Calculated properties

When InAsO4 (I4_1/a) is calculated with HSE06, the calculated bandgap is 3.4 eV.

When Zr2ScYSb2 (I4mm) is calculated with r2SCAN, the calculated bandgap is 0.0 eV.

When Na3YC3O9 (Ama2) is calculated with HSE06, the calculated bandgap is 6.9 eV.

When Eu3YV4O16 (C222) is calculated with HSE06, the calculated bandgap is 3.5 eV.

When Ta3Au4 (I4/mmm) is calculated with r2SCAN, the calculated bandgap is 0.0 eV.

When Fe5Li5Si7O24 (P1) is calculated with HSE06, the calculated bandgap is 4.2 eV.

When Zr4AuC2Bi (P-6m2) is calculated with r2SCAN, the calculated bandgap is 0.0 eV.

We ran HSE06 on Mn3KRb2Br9 (R-3m) and found that its calculated bandgap is 4.5 eV.

When ThCdCs2O4 (P2/m) is calculated with HSE06, the calculated bandgap is 3.6 eV.

We ran HSE06 on orthorhombic CsClO4 and found that its calculated bandgap is 7.7 eV.

We ran HSE06 on SrCo3C4O12 (R3) and found that its calculated bandgap is 4.7 eV.

When ordered CdSe0.25S0.75 (Pmn2_1) is calculated with HSE06, the calculated bandgap is 2.0 eV.

We ran HSE06 on C4H14Br4N2Pd (P2_1/c) and found that its calculated bandgap is 2.3 eV.

We ran r2SCAN on Zn7AuCa2 (P-4m2) and found that its calculated bandgap is 0.0 eV.

We ran HSE06 on sulvanite-type NbCu3Se4 and found that its calculated bandgap is 2.2 eV. Experimentally, it has a band gap of 2.13 eV (optical).

When RbBeAs (C2/m) is calculated with r2SCAN+rVV10, the calculated bandgap is 1.9 eV.

We ran r2SCAN on Ga2CuIr2MnV2 (P-4m2) and found that its calculated bandgap is 0.0 eV.

We ran HSE06 on Pt3La2Ge4Si (P-4m2) and found that its calculated bandgap is 0.0 eV.

We ran r2SCAN on Rb3NpF6 (C2) and found that its calculated bandgap is 1.1 eV.

We ran r2SCAN+rVV10 on Ca2Bi (I4/mmm) and found that its calculated bandgap is 0.1 eV.

We ran HSE06 on NaAgS5 (P2/c) and found that its calculated bandgap is 2.3 eV.

We ran HSE06 on K8Sb2Po (Immm) and found that its calculated bandgap is 1.0 eV.

When IrAuTe2 (R-3m) is calculated with HSE06, the calculated bandgap is 0.7 eV.

When Au5Pd6V (Immm) is calculated with r2SCAN, the calculated bandgap is 0.0 eV.